Calculated properties

r2SCAN gives In₄AlP₂Sb₃ [#160] a lowest Γ-point phonon frequency excluding acoustic modes (imaginary reported as negative) of 28.88 cm⁻¹.
LDA predicts that LaY₂NC₂ [#164] has a volume per atom of 16.1 Å³/atom.
r²SCAN+rVV10+SOC gives LaRhGe₃ [#107] a volume per atom of 19.6 Å³/atom.
HSE06 gives AcCuF₆ [#12] (pressurized to 10 GPa) a largest Ac–ligand distance in the first coordination shell of 2.646 Å and a volume strain εV of -7.674 %.
MACE-MPA-0 (machine-learned potential) predicts that Ba₂NbSnO₆ [#123] has a C44 of 70.06 GPa, a VRH Poisson's ratio of 0.221, an aggregate compressional wave velocity VP of 5.635 km/s, a S-wave velocity of the polycrystalline material of 3.374 km/s and a θD from the mean sound velocity of 453.0 K.
PBEsol gives TlSb₂O₄Br [#123] (remark: without LO-TO splitting) a highest-frequency Γ mode without LO–TO splitting of 510 cm⁻¹.
r2SCAN predicts that ordered Zn₀.₈Cd₀.₂S [#119] has a lowest Γ-point phonon frequency excluding acoustic modes (imaginary reported as negative) of 51.20 cm⁻¹, an isotropic average of the lattice thermal conductivity tensor at 300 K of 13.25 W/(m K), an in-plane (⊥ c) lattice thermal conductivity at 300 K of 14.84 W/(m K) and a mean κ_lat of the monoisotopic crystal at T = 300 K of 14.02 W/(m K).
PBEsol predicts that HfV₂S₄ [#74] has a volume per atom of 16.5 Å³/atom.
HSE12s+SOC predicts that InCu3O2 [R-3m] (at 15 GPa) has an average DOS within approximately ±0.2 eV of the Fermi level of 0.094 states/eV per atom.
MACE-MPA-0 (machine-learned potential) predicts that V6WPt [I4/mmm] has a lowest Γ-point phonon frequency excluding acoustic modes (imaginary reported as negative) of 120.8 cm⁻¹.
MS1 predicts that Ti₂PdSi₂ [#71] has an average DOS within approximately ±0.2 eV of the Fermi level of 0.690 states/eV per atom.
r²SCAN+D3(BJ)-ATM gives Nb₂O₂I₃Br [#1] (remark: doubtful) an average electron effective mass of 0.95 m_e.
HSE06 predicts that LaGaAl₃ [#42] has a calculated VBM–CBM gap of 0.00 eV.
PBEsol predicts that VPd₆In [#123] (remark: without LO-TO splitting) has a highest-frequency Γ mode without LO–TO splitting of 232 cm⁻¹.
SevenNet-l3i5 (machine-learned potential) gives CdHg₄SeTe₄ [#160] a volume per atom of 35.6 Å³/atom.
PBEsol predicts that Na2TiO3 [Imm2] has a G_Hill of 43.56 GPa, an E_Hill of 107.1 GPa, a VRH Poisson's ratio of 0.230, an aggregate compressional wave velocity VP of 6.112 km/s and a S-wave velocity of the polycrystalline material of 3.620 km/s.
Measurements on unstrained AgInSe2 (I-42d) find a volume of 27.00 Å³/atom (diffraction). PET-OMAD-S (machine-learned potential) predicts that AgInSe2 [R-3m] (-1.5% uniaxial strain along [1-100]) has a volume per atom of 21.6 Å³/atom.
LDA gives RbGaBrCl₂ [#1] (remark: doubtful) an orientationally averaged effective hole mass (harmonic average) of 2.155 m_e.
PBEsol predicts that ReCoGe [P63/mmc] has a calculated VBM–CBM gap of 0.00 eV.
r2SCAN gives Al2CO [I-42d] (remark: without LO-TO splitting) a highest-frequency Γ mode without LO–TO splitting of 830 cm⁻¹.
PBEsol predicts that LuSeF [#187] has a volume per atom of 16.9 Å³/atom.
PBEsol gives LaAu₄ [#139] a volume per atom of 20.9 Å³/atom.
LDA+SOC gives LuAg2In [Fm-3m] (on the lattice of ScAg2In) an average DOS within approximately ±0.2 eV of the Fermi level of 0.335 states/eV per atom and an average band velocity magnitude at EF of 7.635 10⁵ m/s.
PET-MAD-S 1.6 (machine-learned potential) predicts that Pb5SnTe6 [P-3m1] has a C44 of 36.54 GPa, a VRH Poisson's ratio of 0.275, an aggregate compressional wave velocity VP of 2.927 km/s, a S-wave velocity of the polycrystalline material of 1.630 km/s and a θD from the mean sound velocity of 165.7 K.